Calculated properties

PBEsol+DMFT run on VPd5As in P4/mmm, neutral As vacancy, 28-atom cell finished: largest long-lived d-shell local moment in the paramagnetic state = 1.883 μ_B, max. instantaneous d moment = 2.507 μ_B
PBEsol run on 2H-CuAlO2 in P63/mmc, Zr substituting for Cu, 1 in 8 finished: net spin magnetization integrated over the cell = 1.049 μ_B, maximum local spin moment = 0.212 μ_B
r2SCAN+D3(BJ) run on Ca2W2N5 in C2/m, (001) surface, 17.1 Å film finished: E_vac − E_F = 2.8 eV
LDA run on MnO8SbSn2 in Cmmm, #65 finished: N(E) within ~0.4 eV of E_F = 0.155 states/eV per atom, DOS spin polarization near E_F = 89.54 %, maximum local spin moment = 3.547 μ_B
HSE06 run on Li9NS3 in Pm-3m, #221 finished: unit-cell parameter a = 5.464 Å [expt.: a = 5.515 Å]
HISS run on CuBiS2 in Fdd2, (100) surface, 3.8 Å film finished: EA = 2.7 eV
r²SCAN run on ordered Ge1.5Si5.5C in P1, #1, neutral Si monovacancy (site 6 of 11), 32 atoms/cell finished: N(E) within ~0.4 eV of E_F = 0.142 states/eV per atom
HSE06 run on hexagonal H3O3Y in P63/m, #176 finished: unit-cell parameter a = 6.295 Å, c lattice constant = 3.517 Å, density = 3.850 g/cm^3, average nearest-neighbor distance = 1.167 Å, minimum interatomic distance = 0.962 Å [expt.: a = 6.24, c = 3.53 Å (Y(OH)3 type), density = 3.81 g/cm³ (hexagonal)]